Calculations on ScOCl (Pmmn) with DFT (r2SCAN) yield a ρ of 2.78 g/cm^3, a formation energy ΔE_cp relative to the most competing phases of -42 meV per atom and an E_coh of 5.99 eV atom⁻¹.

Calculations on Cu2Si9P5 (Pmm2) with DFT (r2SCAN) yield a ρ of 2.97 g/cm^3, an E_coh of 4.31 eV atom⁻¹ and a N(E_F) of 0.19 per eV per atom.

With DFT (r2SCAN), we obtain for YZn4Al4P8 (P3m1) a formation energy ΔE_cp relative to the most competing phases of 30 meV per atom.

With DFT (r2SCAN), we obtain for CaEr2Hg6 (P6/mmm) a ΔE_f of -0.48 eV atom⁻¹.

Calculations on InGaS2 (P-1) with r2SCAN, of the electrons alone yield a Δn of 0.556 and an index of refraction of 2.723.

With hybrid DFT (HSE06), we obtain for antifluorite K2O a volume per atom of 21.8 A^3/atom. Experiment gives it a volume of 22.22 Å³/atom (diffraction).

With DFT (r2SCAN), we obtain for C14 Laves phase YbCd2 a volume per atom of 24.1 A^3/atom.

Calculations on RbN4Br (I4/mmm) with the Bethe-Salpeter equation (on r2SCAN's bands) yield a Bethe-Salpeter binding energy E_b of the first singlet exciton of 1.506 eV, an energy separation from S_1 to the first bright excitonic state of 0.000 meV, a total oscillator strength of the lowest bright exciton of 1.16 per nm³ and a polarization-maximized oscillator strength of the lowest bright excitonic transition of 3.5 per nm³.

Calculations on Ge2As2Te (Cc) with r2SCAN+rVV10 yield a ΔE_f of 0.00 eV atom⁻¹.

With DFT (r2SCAN), we obtain for CaZrO3 (R3c) a clamped-ion dielectric permittivity ε(∞) of 4.14, a lowest zone-center optical phonon frequency of 179 cm⁻¹ and a highest zone-centre vibrational frequency including the LO shift of 769 cm⁻¹.

Calculations on NaAuF4 (I41/a) with DFT (r2SCAN) yield a ρ of 5.78 g/cm^3, a formation energy ΔE_cp relative to the most competing phases of 67 meV per atom and an E_coh of 3.18 eV atom⁻¹. Measurements on NaAuF4 (KBrF4 type, I4/mcm) find a density of 5.88 g/cm³ (powder, X-ray density).

Calculations on Y3AsS2 (Immm) (wavelength: 633, thickness: 200) with PBEsol, for the best-conducting or the mean polarisation yield a lowest plasmon energy for the most conductive or the average polarisation of 1.91 eV.

Calculations on ZrNiP8 (P-31c) with DFT (r2SCAN) yield a ΔE_f of -0.42 eV atom⁻¹.

With DFT (r2SCAN), we obtain for Zr4ON4 (I4/m) a lowest principal plasma energy of 3.28 eV, a solar absorption efficiency of a flat surface of 52 %, a Q_LSP (−ε′/ε″) at 633 nm of 0.37 and a reflectivity R(λ = 633 nm) of 56 %.

Calculations on KNbS2 (P63/mmc) (temperature: 300, bands: hse06, carriers: holes, doping: 19) with r2SCAN's bands fitted to HSE06's (with spin-orbit coupling) yield a HSE06+SOC band gap of the bands used of 1.38 eV.

With DFT (r2SCAN), we obtain for Rb2Cd2SnSb (P4mm) a ρ(300 K) of 37.6 uOhm cm.

With DFT (r2SCAN), we obtain for Na3RhSi (P-6m2) a width of the photon-energy interval showing hyperbolic behaviour of 0.00 eV, a chroma C* of 11, a lightness in CIE L*a*b* colour space of 80, a redness (a*) of 9, a CIELAB b* of -5 and a lowest principal plasma energy of 2.92 eV.

With DFT (r2SCAN), we obtain for Y2(CO3)2(SO4) (P21212) a ρ of 3.16 g/cm^3, a formation energy ΔE_cp relative to the most competing phases of 43 meV per atom and an E_coh of 6.00 eV atom⁻¹.

With DFT (r2SCAN), we obtain for Sr2ScAsS2 (I4/mmm) (remark: without LO-TO splitting) an ω_max(Γ) of 245 cm⁻¹.

With r2SCAN+rVV10, we obtain for Cs2AgSbBr6 double perovskite (Fm-3m) a volume per atom of 34.5 A^3/atom.

With r2SCAN+rVV10, we obtain for RbPo2 (I4/mmm) a volume per atom of 44.1 A^3/atom.

Calculations on CsNb2HO5 (Pna21) with DFT (r2SCAN) yield a volume per atom of 15.9 A^3/atom.

Calculations on KCd2SbSe4 (C2) with r2SCAN+rVV10 yield a calculated direct gap E_g^dir of 1.25 eV.

With r2SCAN+D4, we obtain for LiAg(CO3)2 (P-1) a magnetization M of 0.00 Bohr magnetons per atom.

With linear response in PBEsol, we obtain for LuCu (Pm-3m) an electron-phonon coupling constant λ of 0.30.

Calculations on Rb4Hg3Sn3F18 (P-3) with hybrid DFT (HSE06) yield a calculated E_g of 3.11 eV.

With DFT (r2SCAN), we obtain for Ba2Mg2SnN4 (Ibam) a volume per atom of 16.9 A^3/atom.

Calculations on BrCl2 (Cmce) with r2SCAN+rVV10 yield a ρ of 3.01 g/cm^3, a formation energy ΔE_cp relative to the most competing phases of 25 meV per atom and an E_coh of 1.50 eV atom⁻¹.

With hybrid DFT (HSE06), we obtain for LaGaN2 (I-42d) a calculated E_g of 3.05 eV.

Calculations on MgIr2Al2 (I4/mmm) with r2SCAN+rVV10, for the best-conducting or the mean polarisation (remark: above a zero of ε1 at 1.64 eV that is too damped to count) yield a lowest plasmon energy for the most conductive or the average polarisation of 21.81 eV.

Calculations on SrCa2I6 (C2/m) with r2SCAN+rVV10 yield a magnetization M of 0.00 Bohr magnetons per atom.

Calculations on Hg2P2Se6 (R-3) with a calculation of effective masses (r2SCAN on HSE06+D3's structure, without spin-orbit coupling) yield a lowest hole effective mass in any crystal direction of 0.74 mₑ, a m_h* along the heaviest direction of 2.24 mₑ, a VB1–VB2 splitting at the VBM of 0.00 eV, a minimum CB to CB+1 separation ΔE_min around the CBM of 0.46 eV, a minimum splitting between the top two valence bands near the VBM of 0.00 eV and a splitting between the spin-up and spin-down conduction band minima of 0.00 eV.